Compound & Symmetry & Case & Method & Remark & Result & measured \\
\hline
ordered In₀.₇₅Ga₀.₂₅Se₀.₇₅S₀.₂₅ & Pm & - & r²SCAN+D3(BJ) & - & mean interlayer spacing ⟨d⟩ 8.261 Å & - \\
In5P4As & I-4m2 & (100) surface, 4.2 Å film & DFT-r2SCAN & - & electron affinity 3.5 eV & - \\
Mo₂TaW & Cmm2 & - & PW91 & doubtful: it includes the strain energy of another functional's geometry & E_f -0.1 eV atom⁻¹ & - \\
AuCu3-type Ga₃Lu & - & (111) surface, 12.2 Å film & DFT-PBE & - & average nearest-neighbour interatomic distance 2.906 Å; separation of the film's two opposite outermost atomic planes 10.04 Å; shortest interatomic contact 2.834 Å & - \\
AlCu₃In₂O₆ & C2/m & - & MACE-MPA-0 (machine-learned potential) & - & bulk modulus B 128 GPa & - \\
Ge3Sn & P-4m2 & Al substituting for Ge (next to 4 Ge), 4.17% Al & DFT-PBEsol & doubtful: the k-mesh, or the interpolation on it, may be too coarse & density of states N(E) averaged over approximately E_F ± 0.4 eV 0.170 states/eV per atom & - \\
orthorhombic indium monosulfide & Pnnm & - & DFT-PBEsol & - & length of lattice vector a 4.368 Å; unit-cell parameter b 10.66 Å; c 3.942 Å; density 5.316 g/cc; average nearest-neighbour interatomic distance 2.514 Å; shortest interatomic contact 2.514 Å & a = 4.451, b = 10.65, c = 3.946 Å (orthorhombic, single crystal, 275 K, single-crystal X-ray diffraction, on the paper's own axes), density 5.18 g/cm³ \\
BiSbSnTe₄ & R3m & nanosheet, 1 layer & r²SCAN+rVV10 & - & calculated energy band gap 0.9 eV & - \\
matlockite-type BaClF & P4/nmm & - & DFT-PBE & - & average electronic part of the relative permittivity 2.923; n_∞ (orientational average) 1.710; Δn (n_e − n_o) -0.012 & refractive index 1.64 (tetragonal, at 589 nm) \\
In2SeS & - & P substituting for Se in a sheet, 1 in 9 & DFT-PBEsol & doubtful & ionisation energy 6.0 eV & - \\
CaSe₂Te₂Y₂ & P2/m & - & DFT-PBEsol & - & harmonic average of the effective mass of holes over crystal directions 0.298 m_0; G_VRH 25.52 GPa; Young's modulus (Voigt–Reuss–Hill average) 62.87 GPa; ω_max(Γ) of the simulation cell 218.5 cm-1; formation energy referenced to the P2/m phases of CaY₂Te₄ and CaY₂Se₄ 6.327 meV/atom; Poisson's ratio ν_H in the Hill approximation 0.232 & - \\
MoSeTe & P6₃mc & - & GLLB-SC & - & harmonic average of the effective mass of holes over crystal directions 1.157 m_0 & - \\
zinc-blende indium antimonide & - & (110) surface, 11.5 Å film & DFT-PBEsol & - & surface energy γ 0.4 J/m2 & - \\
HfSSe & P3m1 & nanosheet, 1 layer & PBE+D3(BJ) & - & ionisation energy 5.7 eV & - \\
BiIn₂Te₃ & P-3m1 & - & DFT-PBE & doubtful & density of states N(E) averaged over approximately E_F ± 0.2 eV 0.406 states/eV per atom & - \\
WC-type chromium monocarbide & P-6m2 & (11-20) surface, 4.0 Å film & optB88-vdW & doubtful: it includes the strain energy of another functional's geometry & surface energy γ 3.9 J/m2 & - \\
Ge2SiN4 & Cc & neutral Ge vacancy (site 2 of 2), 28-atom cell & DFT-PBE & doubtful & maximum local spin moment 0.504 Bohr magnetons & - \\
O₆PbSnSr₂ & Fm-3m & - & DFT-PBEsol & - & density 7.001 g/cc; average nearest-neighbour interatomic distance 2.214 Å; length of lattice vector a 8.274 Å; average distance from Sr to its 12 nearest neighbors 2.926 Å & - \\
CGeSiTi & P3m1 & neutral Si vacancy defect, 36-atom cell & DFT-PBEsol & - & maximum host-atom displacement 0.409 Å & - \\
fluorite-type lutetium dihydride & Fm-3m & neutral H vacancy defect, 24-atom cell, Lu-rich & DFT-PBE & - & E_form 0.3 eV & - \\
hexagonal lanthanum oxide & - & (0001) surface, 6.2 Å film & DFT-PBE & - & calculated energy band gap 3.9 eV & bulk La2O3 (hexagonal, P-3m1): band gap 5.8 eV \\
Pt5NiSi3 & Amm2 & (010) surface, 16.9 Å film & DFT-PBE & - & electron work function 5.2 eV & - \\
ordered NbAs₀.₅P₀.₅ & Imm2 & (010) surface, 3.4 Å film & DFT-PBE & - & average nearest-neighbour interatomic distance 2.451 Å; separation of the film's two opposite outermost atomic planes 4.818 Å; shortest interatomic contact 2.412 Å & - \\
BiSbSTe2 & R3m & - & MACE-MPA-0+D3(BJ) (machine-learned potential) & - & E_f -0.2 eV atom⁻¹ & - \\